Simulation summary

At the MS2 level, wurtzite GaN (P63mc) shows an E_f of -0.44 eV/atom. Measurements on it find a formation enthalpy of -130 kJ/mol, or -0.67 eV per atom (a quantity whose measured values have been debated).
At the PET-OMat-S (machine-learned potential) level, MnAu2 (I4/mmm) shows an E_f of -0.14 eV/atom.
At the r2SCAN level, La3AlO6 (Amm2) (remark: doubtful: it includes the strain energy of another functional's geometry) shows an E_f of -3.57 eV/atom.
According to PBE, SbTe4 (P4/mcc) has an E_f of 0.07 eV/atom.
At the PBEsol level, Lu2TaPO8 (Cm) (remark: doubtful: it includes the strain energy of another functional's geometry) shows an E_f of -3.00 eV/atom.
According to PBE, cubic tantalum mononitride has an E_f of -0.83 eV/atom. When TaN (hexagonal) is measured, the formation enthalpy is -251 kJ/mol (298 K).
At the PBE level, ordered W0.5Mo0.5SSe (P3m1) (remark: doubtful: it includes the strain energy of another functional's geometry) shows an E_f of -0.74 eV/atom.
At the PBEsol level, Sr2TiSnO6 (I4/m) (remark: doubtful: it includes the strain energy of another functional's geometry) shows an E_f of -2.81 eV/atom.